Simulation summary

RbTaSCl4 (space group C2), -1% biaxial strain in the (010) plane; PBEsol+SOC; calculated direct band gap 2.389 eV
KAuO2 (space group Cmcm), -0.75% biaxial strain in the (001) plane; DFT (r2SCAN); cell volume per atom 18.8 Å3/atom [lab value: unstrained KAuO2 (Pmmm): volume 15.75 Å³/atom (diffraction)]
Hf2RuCu (space group P4/mmm, no. 123); LDA+SOC; DOS near EF (about ±0.2 eV) 0.710 states/eV per atom; Fermi velocity averaged over the Fermi surface 3.400 10⁵ m/s
La2SbAs (space group P4/mmm, no. 123); DFT (LDA); cell volume per atom 30.4 Å3/atom
TiNi (space group Pnma); vdW-DF-cx; E_f -0.42 eV/atom [lab value: TiNi (phase not stated): formation enthalpy -66.53 kJ/mol (298 K)]
Y2ZnGa3 (space group P3m1, no. 156); DFT (PBEsol); basal-plane ρλ 15.53 10⁻¹⁶ Ω m²; ρ0 × λ (∥ c) 21.13 10⁻¹⁶ Ω m²; Poisson's ratio from the Hill-averaged bulk and shear moduli 0.226; polycrystalline longitudinal elastic wave velocity vl 4.892 km s⁻¹; polycrystalline shear wave velocity 2.913 km s⁻¹; θD^el 357.1 K
Ti2MoAl5 (space group I4/mmm); DFT (LDA); DOS near EF (about ±0.2 eV) 0.700 states/eV per atom
B2NAs (space group I-42d, no. 122); RPA@r2SCAN; E_f -0.18 eV/atom
CrMo2Si (space group Ama2, no. 40); DFT (r2SCAN); E_f -0.22 eV/atom
CuAgBr2Cl2 (space group C2, no. 5); OFR2 (remark: not the ground state; doubtful: it includes the strain energy of another functional's geometry); energy relative to the composition-weighted average of AgBrCl and CuBrCl in their P2/m forms 7.363 meV/atom
Ag2InGaTe4 (space group I-4, no. 82), at 8 GPa; evGW@r2SCAN; calculated band gap 1.65 eV [lab value: AgGa0.5In0.5Te2 (alloy, I-42d): band gap 1.12 eV (film, 295 K, optical absorption edge)]
ScSbNi2O6 (space group R3); hybrid DFT (HSE06) (remark: not the ground state); cell volume per atom 10.8 Å3/atom
Hf2TiSi6 (space group C222, no. 21); AM05; E_f -0.64 eV/atom
MgCd3S3Se (space group P3m1, no. 156), at 3 GPa; DFT (PBEsol); lowest zone-center optical phonon frequency (negative if imaginary) 27.77 1/cm
VW3CN3 (space group Amm2); PBEsol+DMFT; calculated band gap 0.00 eV
orthorhombic ruthenium diboride; MACE-MPA-0 (machine-learned potential) (remark: without LO-TO splitting); ω_max(Γ) 688 1/cm
cubic CaGeO3 perovskite (space group Pm-3m); AFQMC; cohesive energy per atom 5.293 eV/atom
Mg3ZnO2S2 (space group Pmm2, no. 25); DFT (PBEsol); CBM effective mass 0.29 m₀
Ti3Co2IrAl6 (space group Cmmm, no. 65); hybrid DFT (HSE06); cell volume per atom 14.0 Å3/atom
TiSi3O8 (space group P2/m, no. 10); PET-OMat-S (machine-learned potential); cell volume per atom 8.7 Å3/atom
LaAgF4 (space group P4/mmm, no. 123); PET-MAD-S 1.6 (machine-learned potential); bulk modulus B0 72 GPa
ThTeF2 (space group Pmmn); SevenNet-0+D3(BJ) (machine-learned potential); E_f -2.93 eV/atom
CsLiZnO2 (space group P3m1, no. 156); DFT (PBEsol); calculated direct band gap 1.918 eV
Na2In3BrCl4 (space group C2/m, no. 12); hybrid DFT (HSE06); calculated band gap 2.58 eV